Calculated properties

Hf6InSb [Pm-3], (201) surface by r²SCAN -> work function 4.0 eV
GaCu3Te4 [I-42m, no. 121], spin-orbit: if heavy by the Boltzmann equation for a metal (on r²SCAN's electron-phonon coupling, with PBEsol's spin-orbit correction) -> phonon-limited resistivity at 300 K in r2SCAN, with any correction for spin-orbit coupling 28.22 μΩ cm, phonon-limited resistivity at 300 K along the best direction in r2SCAN, with any correction for spin-orbit coupling 25.97 μΩ cm, ratio of the highest to the lowest resistivity by direction in r2SCAN, with any correction for spin-orbit coupling 1.14, mean free path of electrons at 300 K in r2SCAN, with any correction for spin-orbit coupling 8.4 nm, Drude lifetime of the electrons at 300 K 14.4 fs, resistivity at 300 K of a square wire 8 nm wide in r2SCAN, with any correction for spin-orbit coupling 45.3 μΩ cm
magnesium antimonide [I-42d, no. 122], temperature: 900, bands: hse06, carriers: holes, doping: 19 by phonons at Γ and the response to a field (r²SCAN) -> static permittivity, as AMSET was given it 12.9, polar phonon's effective energy 32 meV
Nb2CsO6 [Fd-3m, no. 227] by r²SCAN -> spin polarisation of the current, negative for the minority spin -100 %, lowest plasma frequency of any direction 1.31 eV, highest plasma frequency of any direction 1.31 eV, resistivity times mean free path 46.2 10⁻¹⁶ Ω m², resistivity times mean free path, along the best axis 46.2 10⁻¹⁶ Ω m², resistivity times mean free path, along the worst axis 46.2 10⁻¹⁶ Ω m²
V2NiSe6 [C2/m, no. 12], spin-orbit: if heavy by isotropic Eliashberg theory in r²SCAN -> superconducting temperature by isotropic Eliashberg theory in r2SCAN, with any correction for spin-orbit coupling 0.6 K
Na4SnGeBr2Cl6 [Pm] by r²SCAN+rVV10 -> shear modulus 9 GPa, Young's modulus 25 GPa
Ca2Ge7O16 [P-4b2, no. 117] by HSE -> net magnetic moment 0.0 μB/atom
CuSbTeS [Pnma, no. 62] by HSE -> calculated least direct gap 1.02 eV, calculated band gap with spin-orbit coupling 0.78 eV, density 5.74 g/cm³, energy above competing phases 34 meV/atom
Be2VNb4Si [I4/mcm, no. 140] by r²SCAN -> formation energy -0.4 eV/atom
mercury sulfide [C2/c, no. 15], (100) surface by r²SCAN -> surface energy 0.2 J/m2
CrPdAgO4 [P4_122, no. 91] by r²SCAN+U -> bulk modulus 165 GPa
LiAlO2 [Pna21] by r²SCAN -> net magnetic moment 0.0 μB/atom
yttrium oxysulfide [P6_3/mmc, no. 194] by r²SCAN -> bulk modulus 127 GPa
In2Li2TeS3 [C2, no. 5] by r²SCAN+rVV10 -> bulk modulus 38 GPa
orthorhombic germanium monosulfide by HSE -> calculated band gap 1.1 eV; vs measured: band gap 1.59 eV (single crystal, room-temperature absorption)
Sr4PtBi2 [I-42d] by r²SCAN -> formation energy -1.0 eV/atom
YCa2N2 [P-3m1, no. 164] by r²SCAN -> shear modulus 24 GPa, Young's modulus 64 GPa
NbRuN [P4/nmm, no. 129] by r²SCAN (remark: the magnetic order is undecided) -> net magnetic moment 0.0 μB/atom
LaN [R3m] by HSE -> calculated band gap 1.7 eV
Tc5YSi [Amm2, no. 38] by r²SCAN -> bulk modulus 155 GPa
SnTl4Te3 [I4/mcm, no. 140], temperature: 600, bands: hse06, doping: 21 by Boltzmann transport at a constant relaxation time (r²SCAN's bands fitted to HSE06's, with spin-orbit coupling) -> peak power factor with holes at 600 K for 10 fs 35.1 μW/(cm K²), peak power factor with holes at 600 K for 10 fs along the best axis 73.3 μW/(cm K²), ratio of the best axis's peak power factor with holes at 600 K to the worst axis's at that doping 4.2
ReWVTa [F-43m, no. 216] by r²SCAN -> bulk modulus 277 GPa
YLu3O6 [Ia-3, no. 206], temperature: 300 by r²SCAN -> lattice thermal conductivity in its best direction at 300 K by the Boltzmann equation in r2SCAN 12.72 W/(m K), mean lattice thermal conductivity with one isotope of each element at 300 K by the Boltzmann equation in r2SCAN 12.76 W/(m K), share of the heat-carrying phonons' scattering that is by four-phonon collisions at 300 K by the Boltzmann equation in r2SCAN 2.0 %, free path beyond which half of the heat is carried at 300 K by the Boltzmann equation in r2SCAN 135.3 nm, lattice thermal conductivity along a at 300 K by the Boltzmann equation in r2SCAN 12.72 W/(m K), lattice thermal conductivity along b at 300 K by the Boltzmann equation in r2SCAN 12.72 W/(m K)
MgCu2O4 [P2/c, no. 13] by r²SCAN+U -> formation energy -1.2 eV/atom